At the DFT-PBEsol level, Ti2SnHfO8 (P2, no. 3) shows a bulk elastic modulus of 184 GPa. According to MACE-MPA-0 (machine-learned potential), rock-salt NdTe has a bulk elastic modulus of 57 GPa. At the DFT-PBEsol level, SnZnO3 (R32, no. 155) (geometry optimized from trigonal R32) shows a bulk elastic modulus of 170 GPa. At the MACE-MPA-0 (machine-learned potential) level, SiO2 (P6222, no. 180) shows a bulk elastic modulus of 140 GPa. In the lab, it shows a bulk modulus of 54 GPa (high quartz, high-temperature phase). According to WC, Sn4Au2NiCo (C2/m, no. 12) has a bulk elastic modulus of 120 GPa. At the DFT-PBE level, MgSiN2 (P3m1, no. 156) shows a bulk elastic modulus of 150 GPa. Experimentally, MgSiN2 (Pna21) has a bulk modulus of 184 GPa (powder). According to DFT-PBE, Al2Pt (Fm-3m, no. 225) (in the unit cell of PtIn2) has a bulk elastic modulus of 26 GPa. At the MACE-MPA-0 (machine-learned potential) level, Sr2RuNbO6 (C2/m) shows a bulk elastic modulus of 153 GPa. At the MACE-MPA-0 (machine-learned potential) level, Al2CuCo (Fm-3m, no. 225) shows a bulk elastic modulus of 166 GPa. At the CHGNet 0.3.0 (machine-learned potential) level, Ni (Fm-3m) shows a bulk elastic modulus of 216 GPa. Experiment gives it a bulk modulus of 183 GPa (isothermal). According to PET-OMat-S (machine-learned potential), IrCuAl (F-43m) has a bulk elastic modulus of 159 GPa. At the DFT-PBE level, CsCl-type AlNi shows a bulk elastic modulus of 159 GPa. Measurements on it find a bulk modulus of 166 GPa. According to PET-OMAD-S (machine-learned potential), ZrSnO3 (Pm-3m, no. 221) has a bulk elastic modulus of 164 GPa. According to SevenNet-l3i5 (machine-learned potential), Ge3N4 (I-43d, no. 220) has a bulk elastic modulus of 182 GPa. Experimentally, Ge3N4 (Fd-3m) has a bulk modulus of 322 GPa (laser ultrasonics). At the DFT-PBE level, CdPbTe2 (R-3m, no. 166) shows a bulk elastic modulus of 42 GPa. At the DFT-PBEsol level, CsCl-type AgY shows a bulk elastic modulus of 75 GPa. In experiments on it, the bulk modulus is 70.1 GPa (single crystal, from measured single-crystal elastic constants). At the PET-MAD-S 1.6 (machine-learned potential) level, AlScIn4N6 (P3m1, no. 156) shows a bulk elastic modulus of 147 GPa. At the PET-OMat-S (machine-learned potential) level, L12 Ag3Mg shows a bulk elastic modulus of 75 GPa. According to PET-OMat-S (machine-learned potential), CrCoTe4 (P21/c, no. 14) has a bulk elastic modulus of 80 GPa. According to MACE-MPA-0 (machine-learned potential), LiCrAsBr (P3m1) has a bulk elastic modulus of 41 GPa. According to DFT-PBEsol, GaY3N4 (R-3m, no. 166) has a bulk elastic modulus of 177 GPa. According to PET-OMat-S (machine-learned potential), Cu3Ge (Pm-3m) has a bulk elastic modulus of 114 GPa. According to PET-OMat-S (machine-learned potential), Fe3Mn2 (Fmmm, no. 69) has a bulk elastic modulus of 151 GPa. In experiments on Fe3Mn2 (alloy, Fm-3m), the bulk modulus is 123 GPa (293 K, ultrasonic pulse-echo overlap). According to MACE-MPA-0 (machine-learned potential), AlGa5As5Sb (P3m1, no. 156) has a bulk elastic modulus of 62 GPa. At the MACE-MPA-0 (machine-learned potential) level, TiLaSO6 (P312, no. 149) shows a bulk elastic modulus of 150 GPa. According to DFT-PBEsol, tetragonal GaAgS2 has a bulk elastic modulus of 73 GPa. Experimentally, it has a bulk modulus of 72.2 GPa (average of published measurements). According to MACE-MPA-0 (machine-learned potential), In4PAsSb2 (I-4, no. 82) has a bulk elastic modulus of 46 GPa. According to MACE-MPA-0 (machine-learned potential), TiZr2NbO8 (C2/m, no. 12) has a bulk elastic modulus of 191 GPa. At the DFT-PBEsol level, NiAs-type AlAs (P63/mmc, no. 194) shows a bulk elastic modulus of 91 GPa. Measurements on it find a bulk modulus of 73 GPa (NiAs type, high-pressure phase, extrapolated to zero pressure, EDXD). According to DFT-r2SCAN, PdSe2 (Pa-3, no. 205) has a bulk elastic modulus of 92 GPa. According to DFT-PBE, InScN2 (R-3m, no. 166) has a bulk elastic modulus of 179 GPa. According to PET-MAD-S 1.6 (machine-learned potential), Al2AsSb (R3m, no. 160) has a bulk elastic modulus of 58 GPa.